When Ga5Al3As8 (space group P3m1) (P3m1 ordered phase, 12% dissimilar pairs) is calculated with HSE06@PBE, the theoretical minimum direct band gap is 1.246 eV.

When RbCl (space group Pm-3m) (-1.2% isotropic strain within the (110) plane) is calculated with PBE, the theoretical minimum direct band gap is 5.277 eV. When unstrained RbCl (NaCl type, Fm-3m) is measured, the band gap is 8.2 eV.

We ran HSE06@PBE on Zn2HfGeO6 (space group R3) (under 4 GPa pressure) and found that its theoretical minimum direct band gap is 5.151 eV.

We ran HSE06@PBE on Ca2HgB2O6 (space group R-3m) and found that its theoretical minimum direct band gap is 2.974 eV.

When α-NaS (+2% equibiaxial strain in (0001), other strain components zero) is calculated with HSE06@PBE, the theoretical minimum direct band gap is 2.794 eV.

When Bi2Te3 (space group R-3m) is calculated with PBEsol, the theoretical minimum direct band gap is 0.186 eV. In the lab, it shows a smallest direct gap of 0.18 eV.

We ran PBE0 on rock-salt ScN and found that its theoretical minimum direct band gap is 2.719 eV. Experimentally, it has a smallest direct gap of 2.1 eV (rock-salt).

We ran GW (G₀W₀@PBE) on wurtzite MgO (space group P6_3mc) and found that its theoretical minimum direct band gap is 5.636 eV. In experiments on MgO (magnesia, Fm-3m), the band gap is 7.8 eV.

When Li2TaNbO6 (space group R-3) is calculated with HSEsol, the theoretical minimum direct band gap is 4.309 eV.

We ran PBEsol on CdHgZn2Te4 (space group R3m) (+2.25% biaxial strain in the (0001) plane) and found that its theoretical minimum direct band gap is 0.210 eV.

We ran HSEsol on InAlO3 (space group R32) and found that its theoretical minimum direct band gap is 4.151 eV.

We ran WC on MgZnO2 (space group P-3m1) (uniaxial [11-20] strain of +2.4%) and found that its theoretical minimum direct band gap is 1.844 eV. Experiment gives MgZnO2 (alloy, P63mc) a band gap of 4.5 eV (film).

When cubic perovskite CsPbBr3 is calculated with PBEsol, the theoretical minimum direct band gap is 1.235 eV.

We ran HSE06 on a nanosheet of WPBr and found that its theoretical minimum direct band gap is 1.055 eV.

When Mg3Zn5O8 (space group Pm) (shear strain of +1.5% between the [001] and [010] directions) is calculated with PBEsol+D3, the theoretical minimum direct band gap is 1.676 eV.

When W2MoO9 (space group Cmmm) is calculated with PBE, the theoretical minimum direct band gap is 1.078 eV.

When vacancy-ordered double perovskite Cs2PbCl6 (space group Fm-3m) (under 6 GPa pressure) is calculated with PW91, the theoretical minimum direct band gap is 0.865 eV.

We ran HSE06@PBE on GaAlN2 (space group P3m1) (+1.5% isotropic strain within the (0001) plane) and found that its theoretical minimum direct band gap is 3.798 eV.

When CdZnSSe (space group Pmm2) (+1.6% isotropic strain within the (001) plane) is calculated with GW (G₀W₀@PBE), the theoretical minimum direct band gap is 1.623 eV. In experiments on Cd0.5Zn0.5S0.5Se0.5 (wurtzite, P63mc), the band gap is 2.43 eV (film, 300 K, optical transmission).

We ran PBEsol on HfZrGe2O8 (space group I-4) (-3% biaxial strain in the (001) plane, other dimensions held) and found that its theoretical minimum direct band gap is 4.538 eV.

When Hf2SiN4 (space group Cc) is calculated with HSE06@PBE, the theoretical minimum direct band gap is 3.686 eV.

When Ba2ZrTiO6 (space group P4mm) (under 6 GPa pressure) is calculated with B3LYP, the theoretical minimum direct band gap is 4.391 eV.

When wurtzite AlAs (space group P6_3mc) is calculated with GW (G₀W₀@PBE), the theoretical minimum direct band gap is 2.458 eV. Experiment gives AlAs (zincblende, F-43m) a smallest direct gap of 3.03 eV (300 K, excitonic gap, photoluminescence).

We ran PW91 on CsInOS (space group Pmm2) (under 3 GPa pressure) and found that its theoretical minimum direct band gap is 0.638 eV.

We ran HSE06@PBE on BaSnZr2O6 (space group I-42m) and found that its theoretical minimum direct band gap is 3.703 eV.

When Ca4P2O (space group I4/mmm) (in the Ca4As2O lattice) is calculated with r²SCAN, the theoretical minimum direct band gap is 1.901 eV.

When zinc-blende GaN (space group F-43m) is calculated with WC, the theoretical minimum direct band gap is 1.476 eV. In the lab, it shows a band gap of 3.23 eV (β, 300 K, direct).

We ran GW (G₀W₀@PBEsol) on TiSiC2 (space group P6_3mc) and found that its theoretical minimum direct band gap is 1.727 eV.

We ran revPBE on zinc-blende TiC and found that its theoretical minimum direct band gap is 0.440 eV.

When RbAu3Se2 (space group P-3m1) (+2.4% biaxial strain in the (0001) plane) is calculated with revPBE, the theoretical minimum direct band gap is 2.429 eV.

When wurtzite MgTe (space group P6_3mc) (+2.4% isotropic strain within the (11-20) plane) is calculated with LDA, the theoretical minimum direct band gap is 1.866 eV. Experiment gives unstrained MgTe (β, wurtzite, P63mc) a band gap of 3.49 eV (direct).

We ran LDA on ZnAl2O4 spinel (+1.2% isotropic strain within the (001) plane) and found that its theoretical minimum direct band gap is 4.090 eV.